We ran DFT (PBE) on TiGeSi2C2Sn2 [P3m1, No. 156] and found that its net moment is 0.3 μB/atom.
We ran DFT (PBE) on bcc indium metal (001) (t_film = 17.1 Å) and found that its surface energy is 0.4 J/m2. In the lab, In (I4/mmm) shows a mean surface energy of 0.63 J/m² (generally measured just below the melting point).
When AuCuSb2 (10-10) [P-3m1, No. 164] (t_film = 14.8 Å) is calculated with DFT-LDA (remark: doubtful), the density of states within about 0.2 eV of the Fermi level is 0.335 states/eV per atom.
When FeB-type titanium monosilicide (100) (t_film = 13.1 Å) is calculated with DFT (PBE), the work function is 2.9 eV.
We ran DFT (PBE) on PtZnSn2 (10-10) [P-3m1, No. 164] (t_film = 7.6 Å) and found that its calculated band gap is 0.0 eV.
We ran DFT (PBEsol) on the neutral point defect V_N in TiNbCN [R3m, No. 160] (28 atoms/cell) and found that its density of states within about 0.4 eV of the Fermi level is 0.367 states/eV per atom.
We ran DFT (PBEsol) on yttrium orthoniobate (100) [P21, No. 4] (t_film = 5.1 Å) and found that its electron affinity is 4.0 eV.
We ran HSE06 hybrid DFT on Bi substituting for Se in WMo3S6Se2 [Pmm2] (1 in 4) and found that its calculated widest gap near the Fermi level is 0.621 eV, its calculated gap between filled and empty levels is 0.000 eV, its net spin moment of the cell is 0.999 μB and its largest spin moment on one atom is 0.218 μB.
When Rb2PdC2 [P-3m1, No. 164] is calculated with PET-OMat-S (machine-learned potential), the volume is 27 Å³/atom. Measurements on it find a volume of 26.30 Å³/atom (diffraction).
When ZrPtSi2 [Pmn21] is calculated with DFT-LDA, the density of states within about 0.4 eV of the Fermi level is 0.331 states/eV per atom, the shear modulus (Hill average) is 58.78 GPa and the Young's modulus (Hill average) is 159.1 GPa.
We ran DFT (PBE) on P substituting for Si in 2H-SiC [P63mc] (6.25% P) and found that its lattice constant a is 3.088 Å, its lattice constant c is 5.064 Å, its mean distance from the doped site to its 4 nearest neighbours is 1.836 Å and its change in volume per atom is -0.473 %.
We ran r2SCAN meta-GGA on a neutral As vacancy (site 2 of 2) in Al4PSbAs2 [I-4] (32-atom cell, from the pure elements) and found that its defect formation energy is 4.2 eV.